Computed values

Formula; Space group; Functional; Remark; Enthalpy of formation [eV atom⁻¹]; measured
trigonal TiSnTe4; P-3m1; rev-vdW-DF2; -; -0.37; -
orthorhombic ZrSi3C2Ge2; Cmm2; PET-OMAD-S (machine-learned potential); -; 0.13; -
tetragonal NbScO4; P-4m2; r2SCAN; doubtful: it includes the strain energy of another functional's geometry; -3.18; -
orthorhombic GaInPSb; Pmm2; PBEsol; -; -0.12; -
SnGe7S2Se6; Pm; rSCAN; doubtful: it includes the strain energy of another functional's geometry; -0.23; -
trigonal CrMo2Hf3N6; P3m1; SevenNet-l3i5 (machine-learned potential); not the ground state; -0.90; -
orthorhombic TaSiCSn; Pmn21; LDA; doubtful: it includes the strain energy of another functional's geometry; 0.27; -
orthorhombic Sn6Co4Fe2Tm; Immm; PBE; -; -0.11; -
Ti2CoP2; P63/mmc; PBE; -; -1.04; -
monoclinic Zn2HgCdS4; Cm; MACE-MPA-0 (machine-learned potential); -; -0.57; -
tetragonal Hf3PbSr2O9; P4/mmm; PBE; -; -3.10; -
orthorhombic In2B2N3P; Pmm2; LDA; -; 0.42; -
monoclinic SnHfO4; P2/c; PBEsol; -; -2.66; -
orthorhombic AlIn3Ni2; Cmmm; AM05; -; -0.08; -
Co2Te3O8; C2/c; PBE+U; -; -1.49; formation enthalpy = -1514 kJ/mol (powder, 298.15 K, acid-solution calorimetry in 5 N HCl)
monoclinic SnSi3Ge4; Cm; PBE; -; 0.08; -
orthorhombic MgNa2SiO4; C2221; MACE-MPA-0 (machine-learned potential); -; -2.59; -
rhombohedral ScSbSeTe2; R3m; PET-OMat-S (machine-learned potential); doubtful: it includes the strain energy of another functional's geometry; -0.76; -
CoNiAl5; Cm; r2SCAN; doubtful: it includes the strain energy of another functional's geometry; -0.19; -
rhombohedral ZrSi3O8; R3m; PBEsol; -; -2.91; -
orthorhombic NiHg2OF4; Cmc21; PBE+U; -; -1.56; -
orthorhombic Ga2OTeI2; Pmm2; r²SCAN+rVV10; -; -0.65; -
Pd4SiGe3; Pm; PBE; -; -0.45; -
Ga2SeS; P-3m1; PBE+D3(BJ); -; -0.63; -